| compound | symmetry | case | functional | remark | result | experiment |
|---|---|---|---|---|---|---|
| L10 NbIr | - | +2% uniaxial strain along [001] | HSEsol | - | theoretical energy band gap 0.00 eV | unstrained NbIr (phase not stated): band gap = 0 eV (a metal, no gap) |
| Pt3 Se4 Te4 V1 | P3m1 | spins ferromagnetic | rVV10 | - | theoretical energy band gap 0.00 eV | - |
| C2 In13 | R3̄m | - | DFT (PBEsol) | - | V/N 27.9 A^3/atom | - |
| Ba1 Ir1 O6 Si1 | P312 | +2.25% shear strain between [0001] and [11-20] | rev-vdW-DF2 | - | density of states within about 0.2 eV of the Fermi energy 0.649 states/eV per atom; spin polarization near the Fermi level 27.47 %; highest spin magnetic moment among all atomic sites 0.793 μ_B | - |
| Lu1 N1 O1 V1 | P4/mmm | - | hybrid DFT (HSE06) | - | theoretical energy band gap 1.98 eV | - |
| Ag1 O6 Os1 Ta1 | P312 | - | DFT (r2SCAN) | doubtful | formation enthalpy -1.61 eV atom⁻¹ | - |
| Ag2AuIn4 | C2/m | on the lattice of Pd2AuIn4 | AM05 | - | density of states within about 0.2 eV of the Fermi energy 0.348 states/eV per atom | - |
| Ru2 Se6 Sr1 | P3̄1m | - | DFT (PBEsol) | - | C33 95.38 GPa; C44 43.69 GPa; Poisson's ratio (Voigt–Reuss–Hill average) 0.312; speed of sound (longitudinal, polycrystalline) 4.444 km s⁻¹; transverse elastic wave velocity in the polycrystal 2.323 km s⁻¹; Debye temperature (elastic) 275.4 K | - |
| HfPdBi | P-62m | - | hybrid DFT (HSE06) | - | theoretical energy band gap 0.00 eV | - |
| In1 Zr2 | Cmcm | - | DFT (r2SCAN) | - | compression modulus 98 GPa | - |
| Ga1 In1 S1 Se1 | - | atomically thin sheet, -0.75% biaxial strain in its plane | DFT (r2SCAN) | - | average nearest-neighbor distance 2.424 Å; out-of-plane distance between the outermost atoms 3.166 Å; shortest Ga–neighbor distance in the first coordination shell 2.353 Å; longest Ga–X distance (X = first-shell neighbor) 2.597 Å | - |
| Cd1 S1 | R3m | -3% uniaxial strain along [1-100] | PET-OMat-S+D3(BJ) (machine-learned potential) | - | V/N 25.0 A^3/atom | unstrained Cd1 S1 (F-43m): volume = 24.81 Å³/atom (diffraction) |
| Cu1 F4 Na2 | P2₁/c | +1.2% biaxial strain in the (010) plane | DFT (PBEsol) | - | net magnetic moment μ 0.14 μB/atom | - |
| Au1 Ba1 Mg1 Si2 | I4̄m2 | - | r2SCAN-L | - | V/N 22.0 A^3/atom | - |
| ordered TaSi₀.₅Ge₀.₅ | Pmmm | - | rev-vdW-DF2 | - | V/N 16.4 A^3/atom | - |
| Al1 Na1 O2 | P6₃/mmc | on the lattice of AgAlO2 | MS2 | - | directionally averaged hole effective mass (harmonic mean) 1.041 m0 | - |
| Re1 S6 V2 | Cm | - | DFT (LDA) | - | density of states within about 0.2 eV of the Fermi energy 0.428 states/eV per atom | - |
| PtPdSb4 | P4/mmm | - | DFT (PBEsol) | - | formation enthalpy -0.29 eV atom⁻¹ | - |
| NbMoSe4 | R3m | at 4 GPa | GFN1-xTB (tight binding) | - | density of states within about 0.4 eV of the Fermi energy 0.533 states/eV per atom | - |
| Ag1 Al1 Co2 Cu4 | Pmm2 | - | DFT (r2SCAN) | - | theoretical energy band gap 0.00 eV | - |
| Co5 Sc1 | P6/mmm | - | DFT (r2SCAN) | - | net magnetic moment μ 1.26 μB/atom | - |
| As1 B1 Ga4 N4 | R3m | - | r2SCAN+rVV10 | - | density of states within about 0.2 eV of the Fermi energy 0.106 states/eV per atom | - |
| Al1 In1 La2 O6 | R3̄ | - | WC | - | formation enthalpy -2.95 eV atom⁻¹ | - |
| C1 Ga2 Hf6 | P4/mmm | - | MS2 | - | density of states within about 0.2 eV of the Fermi energy 0.747 states/eV per atom | - |